Ga2B2N3P (space group Pmm2), 2 GPa / LDA (remark: doubtful) / mh* (harmonic average over directions) 1.130 m0
ordered GeS0.5Te0.5 (space group P4/mmm) / rVV10 / calculated energy gap 0.00 eV
NaTaO3 (space group P4/mbm), 8 GPa / LDA / cell volume per atom 11.0 Å^3/atom [expt.: NaTaO3 (Pnma) at ambient pressure: volume = 12.54 Å³/atom (diffraction)]
GaAl2Sb3 (space group Imm2) / PBEsol / calculated energy gap 0.87 eV
ZrMoSi4 (space group P2) / r2SCAN / calculated energy gap 0.00 eV
zinc-blende AlSb / PBE+D3(BJ) / static relative permittivity 12.9 [expt.: static permittivity = 12.04]
KFeSe2 (space group C2/c), +1.5% biaxial strain in the (001) plane / LDA / net magnetization 0.00 μB/atom
Pt3Se4Te2 (space group C2/m), 1.5 GPa / r2SCAN+rVV10 (remark: doubtful) / average DOS within approximately ±0.2 eV of the Fermi level 0.271 states/eV per atom
ZnIn2Se2Te2 (space group C2) / PBEsol / formation energy from the elements -0.43 eV/atom
TaNbCN (space group P4/mmm), +1.2% isotropic strain within the (001) plane / r2SCAN / unit-cell edge length a 3.174 angstrom / unit-cell edge length c 4.430 angstrom / calculated density 11.16 g/cm3 / average nearest-neighbor distance 2.215 angstrom / distance from niobium to the closest atom in its first coordination shell 2.215 angstrom / largest Nb–ligand distance in the first coordination shell 2.245 angstrom
Al4PAs3 (space group Pmm2) / PET-MAD-S 1.6 (machine-learned potential) / formation energy from the elements -0.64 eV/atom
RuNi3Si2 (space group P-3m1) / PBEsol (remark: doubtful: it includes the strain energy of another functional's geometry) / formation energy from the elements -0.53 eV/atom